First-principles data

Q: What does rev-vdW-DF2 give for Sn$_4$SiS$_4$Se$_6$ [P3m1, trigonal]?
A: The V/N is 24.0 Å3/atom.

Task: estimate the HSE06 result for Al$_4$S$_4$SeTe [C2/m, monoclinic] (at the lattice parameters of Ga$_4$S$_4$SeTe).
Answer: calculated band gap 0.00 eV

Task: estimate the r2SCAN+D3(BJ) result for Ga$_2$Al$_4$As$_3$Sb$_3$ [P3m1, trigonal].
Answer: V/N 25.7 Å3/atom

Q: What does rev-vdW-DF2 give for PF3 [P63]?
A: The V/N is 18.2 Å3/atom.

Task: estimate the PBEsol result for ordered BaSn$_{1.5}$Ge$_{0.5}$ [Imm2, orthorhombic].
Answer: enthalpy of formation -0.55 eV atom⁻¹

Q: What does rev-vdW-DF2 give for W$_3$Se$_2$Te$_4$ [P-6m2, hexagonal] ((0001) biaxial strain, ε = +2%)?
A: The V/N is 25.4 Å3/atom.

Task: estimate the LDA result for HfSn$_2$Se$_6$ [R-3, rhombohedral] ((0001) biaxial strain, ε = +1%).
Answer: electronic density of states near the Fermi level (within about 0.2 eV) 0.158 states/eV per atom

When unstrained LaAlO3 (R-3c) is measured, the band gap is 5.6 eV (single crystal, optical measurement).
Task: estimate the LDA (VWN) result for cubic LaAlO$_3$ [Pm-3m, cubic] ((001) biaxial strain, ε = -2%).
Answer: calculated band gap 3.02 eV

Task: estimate the LDA result for MgSc$_2$Fe [P4/mmm, tetragonal].
Answer: electronic density of states near the Fermi level (within about 0.2 eV) 0.504 states/eV per atom

Q: What does r2SCAN give for PtFe$_6$Ni$_7$ [P4/mmm, tetragonal] (6 GPa)?
A: The electronic density of states near the Fermi level (within about 0.4 eV) is 0.713 states/eV per atom, the near-E$_F$ spin polarization is -56.31 % and the largest local spin magnetic moment μ$_{spin}$ is 2.937 μ_B.

Task: estimate the HSE06 result for Sr5Bi2OS [P4/mmm].
Answer: density 5.286 g cm⁻³, mean distance to the closest neighbouring atom 2.913 Å, lattice parameter a 4.913 Å, lattice parameter c 11.77 Å and average distance from the S site to its 2 nearest neighbors 2.879 Å

Task: estimate the r2SCAN result for LuCoGa5 [P4/mmm] (-0.8% uniaxial strain along [110]).
Answer: electronic density of states near the Fermi level (within about 0.2 eV) 0.254 states/eV per atom, ΔE vs. the undeformed cell 0.470 meV/atom and longitudinal stress in uniaxial tension (+) or compression (−) -1.127 GPa

Task: estimate the PBEsol result for W3MoCu2Co10 [P4/mmm].
Answer: enthalpy of formation 0.01 eV atom⁻¹

Task: estimate the LDA result for Zr$_2$TiS$_2$Se$_4$ [P3m1, trigonal].
Answer: electronic density of states near the Fermi level (within about 0.2 eV) 0.179 states/eV per atom

Q: What does vdW-DF-cx give for BaMoO6P [P312, #149]?
A: The largest local spin magnetic moment μ$_{spin}$ is 0.716 μ_B.

Task: estimate the AM05 result for ordered Ga$_{0.5}$Al$_{0.5}$N [Cm, monoclinic] ((100) biaxial strain, ε = -0.75%).
Answer: conduction-band effective mass 0.25 m₀